Relaxed structures from a DFT study of interstitial O in AlSb (F-43m); neutral

They can include metastable forms, forms that only their symmetry keeps from distorting, and reference structures, such as a clean host or a free molecule. Many lattices were held, and may come from another functional.

A supercell with the defect (32 Al, 1 O and 32 Sb atoms), relaxed in r2SCAN:
65
Lattice="0 12.3673 0 -12.3673 0 0 0 0 12.3673" pbc="T T T"
Al -12.362 0.033 0.031
Al -3.098 3.097 0.011
Al -6.207 6.193 0.017
Al -0.009 6.187 0.016
Al -3.051 9.209 0.018
Al -9.285 9.288 0.006
Al -9.465 3.157 0.192
Sb -4.651 1.538 1.532
Sb -1.543 10.81 1.534
Sb -7.747 10.862 1.527
Sb -7.749 4.66 1.568
Sb -1.573 4.654 1.567
Sb -10.832 7.741 1.556
Sb -4.66 7.734 1.562
Sb -10.971 1.583 1.697
Al -9.303 0.037 3.088
Al -6.21 3.084 3.082
Al -9.295 6.185 3.099
Al -3.12 6.189 3.11
Al -6.218 9.295 3.078
Al -0.014 9.277 3.102
Al -3.096 12.359 3.075
Al -0.11 3.121 3.2
Sb -7.744 1.551 4.649
Sb -4.65 4.61 4.637
Sb -7.733 7.71 4.614
Sb -1.555 7.722 4.65
Sb -10.813 10.812 4.628
Sb -4.639 10.812 4.617
Sb -1.603 1.52 4.69
Sb -10.844 4.652 4.665
Al -9.299 9.213 6.141
Al -9.289 3.096 6.192
Al -3.117 3.08 6.207
Al -6.19 6.174 6.167
Al -0.016 6.188 6.215
Al -3.098 9.274 6.181
Al -12.355 12.36 6.182
Al -6.184 12.354 6.158
Sb -7.702 10.715 7.632
Sb -10.815 1.537 7.742
Sb -4.641 1.515 7.734
Sb -1.547 4.609 7.742
Sb -7.751 4.66 7.73
Sb -4.628 7.701 7.715
Sb -1.532 10.81 7.72
Sb -10.835 7.732 7.753
Al -9.263 12.231 9.134
Al -6.135 3.155 9.225
Al -12.358 3.085 9.304
Al -9.29 6.193 9.302
Al -3.082 6.173 9.276
Al -6.172 9.235 9.26
Al -12.36 9.294 9.302
Al -3.063 12.353 9.275
Sb -7.419 1.2 10.509
Sb -1.552 1.548 10.839
Sb -10.842 4.659 10.843
Sb -4.639 4.659 10.842
Sb -7.738 7.742 10.833
Sb -1.526 7.707 10.817
Sb -4.541 10.713 10.789
Sb -10.81 10.858 10.835
O -8.71 1.842 11.811
Al -6.041 12.23 12.349

A supercell with the defect (108 Al, 1 O and 108 Sb atoms), relaxed in r2SCAN:
217
Lattice="0 18.5509 0 -18.5509 0 0 0 0 18.5509" pbc="T T T"
Al -18.543 0.046 0.021
Al -3.096 3.104 0.013
Al -12.392 6.203 0.014
Al -6.184 6.187 0
Al -0.036 6.221 0.022
Al -15.471 9.292 0.012
Al -9.273 9.281 0.002
Al -3.097 9.286 0.013
Al -12.363 12.372 0.002
Al -0.002 12.387 0.004
Al -9.211 15.392 0.007
Al -3.089 15.467 0.007
Al -6.178 18.544 0
Al -15.645 3.195 0.185
Sb -4.641 1.547 1.548
Sb -10.837 1.55 1.526
Sb -7.735 4.632 1.535
Sb -10.827 7.742 1.546
Sb -7.735 10.836 1.545
Sb -17.003 13.936 1.544
Sb -4.637 13.915 1.546
Sb -13.924 17.042 1.529
Sb -7.728 17.002 1.546
Sb -1.542 17.023 1.539
Sb -13.942 4.696 1.585
Sb -1.574 4.66 1.57
Sb -4.655 7.744 1.554
Sb -17.022 7.752 1.563
Sb -13.919 10.838 1.551
Sb -1.551 10.841 1.55
Sb -10.83 13.925 1.553
Sb -17.139 1.591 1.68
Al -15.48 0.046 3.083
Al -9.281 0.011 3.079
Al -3.096 0.004 3.095
Al -12.397 3.102 3.073
Al -6.188 3.096 3.091
Al -15.481 6.221 3.128
Al -9.286 6.178 3.08
Al -3.117 6.203 3.109
Al -12.378 9.283 3.094
Al -6.201 9.285 3.096
Al -0.013 9.298 3.105
Al -15.463 12.387 3.093
Al -9.285 12.373 3.093
Al -3.094 12.379 3.1
Al -12.381 15.491 3.082
Al -6.183 15.458 3.093
Al 0.002 15.482 3.09
Al -0.101 3.123 3.193
Sb -7.731 1.544 4.634
Sb -13.923 1.564 4.64
Sb -10.829 4.624 4.621
Sb -7.744 7.723 4.631
Sb -1.557 7.743 4.649
Sb -17.01 10.841 4.643
Sb -10.823 10.82 4.637
Sb -4.64 10.822 4.638
Sb -13.913 13.933 4.633
Sb -7.73 13.911 4.635
Sb -1.543 13.93 4.635
Sb -16.999 17.023 4.634
Sb -10.825 17.022 4.632
Sb -4.638 17.002 4.636
Sb -1.609 1.543 4.7
Sb -4.657 4.643 4.651
Sb -17.029 4.66 4.666
Sb -13.921 7.748 4.657
Al -12.374 0.011 6.178
Al -6.183 -0.002 6.178
Al -0.003 0.004 6.188
Al -15.472 3.104 6.188
Al -9.282 3.088 6.175
Al -3.132 3.102 6.224
Al -12.372 6.174 6.172
Al -6.205 6.184 6.19
Al -0.017 6.203 6.209
Al -15.472 9.286 6.189
Al -9.284 9.265 6.181
Al -3.104 9.278 6.195
Al -12.369 12.373 6.17
Al -6.188 12.361 6.182
Al -0.008 12.379 6.186
Al -15.467 15.467 6.181
Al -9.277 15.462 6.169
Al -3.093 15.46 6.184
Sb -17.007 1.547 7.733
Sb -10.821 1.543 7.728
Sb -13.915 4.638 7.731
Sb -7.743 4.626 7.733
Sb -1.559 4.643 7.749
Sb -17.013 7.744 7.746
Sb -10.823 7.71 7.724
Sb -4.643 7.716 7.735
Sb -13.904 10.813 7.714
Sb -7.727 10.802 7.723
Sb -1.546 10.822 7.732
Sb -17.005 13.915 7.729
Sb -10.81 13.904 7.714
Sb -4.632 13.899 7.723
Sb -13.91 17.004 7.723
Sb -7.72 16.992 7.716
Sb -1.545 17.002 7.729
Sb -4.659 1.539 7.751
Al -15.457 12.348 9.249
Al -3.086 -0.002 9.275
Al -12.369 3.087 9.274
Al -6.19 3.092 9.282
Al 0.001 3.096 9.28
Al -15.46 6.187 9.276
Al -9.286 6.169 9.28
Al -3.099 6.184 9.296
Al -12.365 9.264 9.263
Al -6.186 9.26 9.278
Al -0.005 9.285 9.292
Al -9.268 12.355 9.263
Al -3.09 12.361 9.279
Al -12.357 15.45 9.255
Al -6.173 15.448 9.265
Al -0.001 15.458 9.275
Al -15.459 18.544 9.27
Al -9.263 18.542 9.256
Sb -13.907 1.53 10.818
Sb -7.719 1.529 10.811
Sb -1.542 1.544 10.823
Sb -16.994 4.632 10.827
Sb -10.832 4.627 10.833
Sb -4.641 4.626 10.835
Sb -13.914 7.733 10.821
Sb -7.73 7.708 10.821
Sb -1.539 7.723 10.836
Sb -17.005 10.836 10.827
Sb -10.811 10.803 10.806
Sb -4.631 10.802 10.818
Sb -13.897 13.875 10.778
Sb -7.716 13.896 10.808
Sb -1.543 13.911 10.822
Sb -17.005 17.002 10.82
Sb -10.8 16.988 10.798
Sb -4.624 16.992 10.812
Al -9.253 3.082 12.345
Al -12.358 12.347 12.349
Al -15.466 15.392 12.302
Al -12.349 18.527 12.336
Al -18.538 0.011 12.373
Al -15.446 3.083 12.366
Al -3.083 3.088 12.374
Al -18.539 6.178 12.378
Al -12.373 6.189 12.371
Al -6.188 6.169 12.377
Al -15.461 9.281 12.365
Al -9.269 9.263 12.36
Al -3.089 9.265 12.375
Al -6.171 12.355 12.36
Al -0.001 12.373 12.377
Al -9.259 15.443 12.351
Al -3.077 15.462 12.369
Al -6.164 18.542 12.355
Sb -13.875 16.893 13.81
Sb -10.785 1.52 13.877
Sb -4.636 1.543 13.913
Sb -16.985 1.55 13.929
Sb -7.741 4.627 13.924
Sb -1.53 4.624 13.921
Sb -13.931 4.655 13.92
Sb -17.005 7.742 13.919
Sb -10.823 7.732 13.915
Sb -4.632 7.71 13.915
Sb -13.913 10.825 13.91
Sb -7.714 10.803 13.903
Sb -1.545 10.82 13.915
Sb -17.012 13.925 13.921
Sb -10.798 13.882 13.89
Sb -4.622 13.904 13.901
Sb -7.706 16.988 13.892
Sb -1.54 17.022 13.917
Al -15.441 18.412 15.313
Al -12.289 3.142 15.38
Al -9.257 12.347 15.45
Al -12.344 15.411 15.436
Al -6.163 15.45 15.449
Al -9.245 18.527 15.44
Al -3.086 0.011 15.466
Al -18.532 3.102 15.489
Al -6.182 3.087 15.461
Al -15.473 6.203 15.484
Al -9.28 6.189 15.465
Al -3.081 6.174 15.463
Al -12.368 9.283 15.459
Al -6.172 9.264 15.457
Al -0.002 9.283 15.469
Al -15.461 12.372 15.455
Al -3.079 12.373 15.46
Al -18.541 15.491 15.473
Sb -13.584 1.197 16.675
Sb -7.726 1.53 16.999
Sb -1.549 1.564 17.015
Sb -4.639 4.638 17.007
Sb -17.044 4.696 17.034
Sb -10.828 4.655 17.023
Sb -7.729 7.733 17.006
Sb -1.565 7.748 17.013
Sb -13.92 7.753 17.012
Sb -17.011 10.838 17.01
Sb -10.819 10.825 17.005
Sb -4.622 10.813 16.996
Sb -13.911 13.912 17.003
Sb -7.687 13.875 16.989
Sb -1.541 13.933 17.005
Sb -10.718 16.893 16.967
Sb -16.988 17.042 17.016
Sb -4.631 17.004 17.002
O -14.85 1.937 17.941
Al -9.275 3.083 18.537
Al -6.158 12.348 18.549
Al -15.45 15.472 18.542
Al -12.221 18.412 18.533

A supercell with the defect (32 Al, 1 O and 32 Sb atoms), relaxed in HSE06 with r2SCAN's correction to the forces for the k-mesh:
65
Lattice="0 12.3073 0 -12.3073 0 0 0 0 12.3073" pbc="T T T"
Al -12.298 0.036 0.025
Al -3.076 3.084 0.004
Al -6.171 6.168 0.011
Al -0.004 6.162 0.015
Al -9.23 9.246 0.001
Al -3.025 9.174 0.014
Al -9.404 3.169 0.193
Sb -4.626 1.54 1.523
Sb -10.776 7.71 1.544
Sb -4.627 7.7 1.543
Sb -7.696 10.811 1.512
Sb -1.533 10.769 1.529
Sb -1.56 4.634 1.554
Sb -7.709 4.664 1.574
Sb -10.904 1.583 1.672
Al -9.253 0.036 3.06
Al -3.078 0.004 3.059
Al -6.178 3.079 3.064
Al -9.248 6.176 3.092
Al -3.1 6.163 3.086
Al -0.01 9.239 3.084
Al -6.174 9.255 3.055
Al -0.096 3.11 3.172
Sb -7.703 1.542 4.615
Sb -10.785 4.635 4.638
Sb -4.624 4.599 4.612
Sb -7.686 7.691 4.592
Sb -1.544 7.688 4.621
Sb -10.758 10.768 4.604
Sb -4.61 10.766 4.593
Sb -1.584 1.521 4.659
Al -6.156 6.153 6.134
Al -9.246 9.183 6.11
Al -3.076 9.234 6.147
Al -12.293 12.306 6.149
Al -6.149 12.301 6.123
Al -9.237 3.082 6.151
Al -3.088 3.079 6.166
Al -0.01 6.164 6.178
Sb -7.659 10.675 7.599
Sb -10.76 1.536 7.697
Sb -4.602 1.517 7.679
Sb -7.708 4.637 7.684
Sb -1.534 4.6 7.703
Sb -10.773 7.699 7.706
Sb -4.6 7.669 7.675
Sb -1.518 10.76 7.681
Al -9.213 12.187 9.09
Al -6.085 3.145 9.161
Al -9.24 6.163 9.247
Al -3.06 6.153 9.232
Al -6.138 9.194 9.211
Al -3.045 12.297 9.22
Al -12.297 3.075 9.253
Al -12.288 9.253 9.252
Sb -7.364 1.208 10.448
Sb -4.51 10.661 10.728
Sb -1.543 1.54 10.777
Sb -10.79 4.643 10.785
Sb -4.61 4.64 10.786
Sb -7.697 7.703 10.773
Sb -1.508 7.678 10.764
Sb -10.749 10.81 10.78
O -8.585 1.89 11.771
Al -5.999 12.174 12.279

A supercell with the defect (32 Al, 1 O and 32 Sb atoms), relaxed in PBEsol with r2SCAN's correction to the forces for the k-mesh:
65
Lattice="0 12.3379 0 -12.3379 0 0 0 0 12.3379" pbc="T T T"
Al -12.318 0.049 0.032
Al -3.078 3.098 0.005
Al -12.328 6.174 0.01
Al -6.18 6.194 0.011
Al -3.026 9.187 0.014
Al -9.251 9.274 0.001
Al -9.433 3.136 0.179
Sb -4.629 1.546 1.524
Sb -7.721 4.651 1.544
Sb -10.797 7.732 1.545
Sb -7.721 10.848 1.519
Sb -1.528 10.794 1.523
Sb -1.561 4.656 1.557
Sb -4.641 7.729 1.556
Sb -10.95 1.599 1.705
Al -9.274 0.05 3.072
Al -3.079 0.001 3.059
Al -6.187 3.087 3.066
Al -9.264 6.173 3.076
Al -3.105 6.186 3.097
Al -6.195 9.291 3.066
Al -0.006 9.264 3.089
Al -0.119 3.131 3.205
Sb -7.716 1.557 4.631
Sb -4.628 4.605 4.621
Sb -10.81 4.655 4.649
Sb -7.703 7.694 4.588
Sb -1.545 7.717 4.634
Sb -10.777 10.796 4.609
Sb -4.619 10.802 4.605
Sb -1.603 1.518 4.686
Al -6.162 0.001 6.144
Al -6.162 6.169 6.144
Al -9.273 9.188 6.11
Al -12.314 -0.001 6.162
Al -9.261 3.096 6.167
Al -3.116 3.075 6.199
Al -0.01 6.186 6.194
Al -3.082 9.267 6.163
Sb -7.674 10.685 7.596
Sb -10.78 1.542 7.718
Sb -4.642 1.526 7.735
Sb -1.536 4.604 7.713
Sb -7.73 4.663 7.698
Sb -10.807 7.728 7.73
Sb -4.606 7.691 7.69
Sb -1.52 10.797 7.701
Al -9.229 12.202 9.096
Al -6.129 3.176 9.216
Al -3.06 6.167 9.245
Al -6.148 9.221 9.23
Al -12.32 3.086 9.273
Al -9.26 6.192 9.267
Al -12.317 9.293 9.281
Al -3.05 12.336 9.251
Sb -7.391 1.196 10.479
Sb -1.536 1.553 10.808
Sb -10.798 4.651 10.806
Sb -4.613 4.665 10.816
Sb -7.712 7.733 10.799
Sb -1.503 7.692 10.784
Sb -4.513 10.684 10.755
Sb -10.769 10.849 10.812
O -8.722 1.759 11.803
Al -6.007 12.202 12.316
